{"compound": "trigonal MoTaCN", "space_group": "P31m", "method": "r²SCAN", "average volume per atom [Å³/atom]": 11.3}
{"compound": "tetragonal ZrAu2Zn", "space_group": "P4/mmm", "method": "MACE-MPA-0 (machine-learned potential)", "average volume per atom [Å³/atom]": 18.0}
{"compound": "cubic Cs2KRhH6", "space_group": "Fm-3m", "method": "MACE-MPA-0 (machine-learned potential)", "average volume per atom [Å³/atom]": 17.2}
{"compound": "antifluorite Na2O", "method": "PET-OMAD-S (machine-learned potential)", "average volume per atom [Å³/atom]": 14.2, "lab value": "volume = 14.25 Å³/atom (diffraction)"}
{"compound": "L21 Fe2GaV", "method": "HISS", "average volume per atom [Å³/atom]": 11.1}
{"compound": "orthorhombic SrTiSi2O7", "space_group": "Cmcm", "method": "rigid-ion Morse (force field)", "average volume per atom [Å³/atom]": 12.3}
{"compound": "rock-salt MgO", "system": "uniaxial strain ε = +0.75% along [111]", "method": "rigid-ion Morse (force field)", "average volume per atom [Å³/atom]": 9.6, "lab value": "unstrained MgO (Fm-3m): volume = 9.33 Å³/atom (298 K, diffraction)"}
{"compound": "tetragonal Cu2GaTlS4", "space_group": "I-42m", "method": "PBEsol", "average volume per atom [Å³/atom]": 19.9}
{"compound": "monoclinic Cs3LaSc2S6", "space_group": "Cm", "method": "PBEsol", "average volume per atom [Å³/atom]": 27.1}
{"compound": "orthorhombic Sc2IrPd", "space_group": "Cmmm", "method": "HSE06", "average volume per atom [Å³/atom]": 17.2}
{"compound": "tetragonal ScPd4ZnGa2", "space_group": "P4/mmm", "method": "r²SCAN", "average volume per atom [Å³/atom]": 15.1}
{"compound": "rhombohedral CsLaTe2", "space_group": "R3m", "method": "PBEsol", "average volume per atom [Å³/atom]": 41.8}